HSE06 hybrid DFT gives the (10-10) Pd2Sn surface (#189) (film 6.4 angstroms in thickness) a near-Fermi-level density of states (DOS, window half-width ≈ 0.2 eV) of 0.206 states/eV per atom.

GGA-PBEsol predicts that Mg_{Ti} in Ti2AlC MAX phase (sublattice concentration 1/16) has a substitution energy E_sub of 2.62 eV.

r2SCAN meta-GGA gives LaAlTa2O8 (#3) a ΔHf of -3.26 eV/atom.

r2SCAN meta-GGA gives the (010) FePd6Au5 surface (#65) (film 17.9 angstroms in thickness) a near-Fermi-level density of states (DOS, window half-width ≈ 0.2 eV) of 0.521 states/eV per atom, a spin polarization around the Fermi energy of -24.91 % and a largest single-site spin moment (m_max) of 3.663 μB.

HSE06 hybrid DFT predicts that the (100) NiSeO3 surface (#62) (film 5.8 angstroms in thickness) (remark: not the ground state) has a γ_surf of 0.48 J m⁻².

r2SCAN meta-GGA predicts that ScTiTaO6 (P42nm) has a CBM effective mass of 2.06 m0.

DFT-LDA gives As substituting for P in Ta4CoP (I422) (1 in 4) a near-Fermi-level density of states (DOS, window half-width ≈ 0.4 eV) of 0.708 states/eV per atom.

HSE06 hybrid DFT gives Ta9Pd25Si2 (#71) (dopant pair: middle) (remark: doubtful: it includes the strain energy of another functional's geometry) a defect pairing energy (negative when pairing is favourable) of 0.203 eV.

HSE06 hybrid DFT predicts that LiCuRuBr6 (R3) has a largest single-site spin moment (m_max) of 1.034 μB.

DFT-LDA gives the (110) Au4Ag3 surface (#71) (film 11.7 angstroms in thickness) an electron work function of 5.30 eV.

GGA-PBEsol predicts that ScInSi2O7 (#5) has a polycrystalline longitudinal elastic wave velocity vl of 7.766 km/s, a transverse sound velocity vt of the polycrystalline aggregate of 3.992 km/s and a Debye characteristic temperature from elastic data of 584.7 K.

AM05 gives Cu_{Pd} (8-fold site) in MgY2Pd3Al4 (#115) (sublattice concentration 1/12) (remark: doubtful: it includes the strain energy of another functional's geometry) a substitution energy E_sub of 1.48 eV.

HSEsol gives Pt_{Co}^{×} (site 1 of 2) in IrCo6Pt (#187) (cell size N_atoms = 24) a near-Fermi-level density of states (DOS, window half-width ≈ 0.4 eV) of 0.308 states/eV per atom, a spin polarization around the Fermi energy of -36.87 % and a largest single-site spin moment (m_max) of 2.251 μB.

TM predicts that a slab model of the (110) surface of TiNbO4 (~7 Å thick ({100} of the parent tetragonal lattice)) has a near-Fermi-level density of states (DOS, window half-width ≈ 0.2 eV) of 0.280 states/eV per atom.

r2SCAN meta-GGA predicts that the (11-20) BaThSb2 surface (#166) (film 9.2 angstroms in thickness) has a VBM depth below vacuum of 3.75 eV.

GGA-PBEsol predicts that Zr3S (#82) has a C33 of 234.8 GPa, a C44 of 52.09 GPa, a Poisson's ratio (Voigt–Reuss–Hill average) of 0.302, a polycrystalline longitudinal elastic wave velocity vl of 5.527 km/s, a transverse sound velocity vt of the polycrystalline aggregate of 2.942 km/s and a Debye characteristic temperature from elastic data of 368.4 K.

GGA-PBEsol gives the (110) CrNi5Zn4 surface (#123) (film 7.3 angstroms in thickness) an electron work function of 4.70 eV.

DFT-LDA gives SrRh2O6 (#162) a magnetic moment of 0.01 μB per atom.

HSE06 hybrid DFT gives Hf_{Ti} (site 2 of 2) in Th2S3-type Ti2O3 (12.5% Hf-doped) a calculated largest gap near EF of 1.949 eV. Measurements on undoped Ti2O3 (corundum, R-3c) find a band gap of 0.2 eV (optical conductivity).

r2SCAN meta-GGA predicts that the (001) AuAg surface (#51) (film 15.0 angstroms in thickness) has a mean nearest-neighbour distance of 2.848 Å, a slab thickness between the outermost nuclei of 13.30 Å and a min. internuclear distance of 2.834 Å.

PET-MAD-S 1.6 (machine-learned potential) gives Sc3Au2Ga4 (C2/m) (remark: without LO-TO splitting) an ω_max(Γ) of 237 cm^-1.

HSE06+D3(BJ) predicts that a sheet of SbSeCl (P3m1) (2 layers) has a calculated Eg (direct) of 1.361 eV.

DFT-LDA gives Se_{i}^{×} in ZrTiSi2Se2 (#99) (48-atom cell, μi = μi(pure element)) (remark: doubtful: it includes the strain energy of another functional's geometry) a formation energy of 4.00 eV.

r2SCAN meta-GGA predicts that Ti2MoGa2 (#127) has a ΔHf of -0.41 eV/atom.

r2SCAN+rVV10 gives Ni2GeS4 (#227) a mean atomic volume of 16.5 Å³/atom.

r2SCAN meta-GGA predicts that Zr2O (#58) has a near-Fermi-level density of states (DOS, window half-width ≈ 0.4 eV) of 0.449 states/eV per atom, a Hill-averaged shear modulus GH of 102.8 GPa, a VRH-averaged elastic modulus E of 255.4 GPa, a Poisson's ratio (Voigt–Reuss–Hill average) of 0.242, a polycrystalline longitudinal elastic wave velocity vl of 6.610 km/s and a transverse sound velocity vt of the polycrystalline aggregate of 3.856 km/s.

r2SCAN meta-GGA gives a slab model of the (11-20) surface of Ta2VC2 (slab thickness of about 9 Å, indexed in the ordered cell, Ta atoms nearest the surface replaced with Nb) a magnetic moment of 0.08 μB per atom.

rev-vdW-DF2 gives a neutral Sb-on-Te antisite (site 5 of 5) in Bi2Sb2STe5 (Cm) (30-atom cell) (remark: doubtful) a total magnetization of the cell of 0.057 μB and a largest single-site spin moment (m_max) of 0.004 μB.

HSE06 hybrid DFT predicts that the (010) surface of AgMnO4 (P21/c) (12.5 Å film) has a calculated band gap of 2.21 eV.

MACE-MPA-0 (machine-learned potential) predicts that P substituting for Te (site 6 of 6) in Cd3Hg2ZnTe6 (P1) (1 in 18) has a substitution energy E_sub of 0.89 eV.

HSE06 hybrid DFT predicts that the (001) Pd2AsSe surface (#14) (film 8.5 angstroms in thickness) has a calculated band gap of 0.00 eV.

PET-OMat-S (machine-learned potential) predicts that MoNi2Zn (#123) has a Hill-averaged shear modulus GH of 83.53 GPa, a VRH-averaged elastic modulus E of 217.9 GPa, a C11 of 324.4 GPa, a C12 of 101.0 GPa, a C13 of 148.7 GPa and a C33 of 232.9 GPa.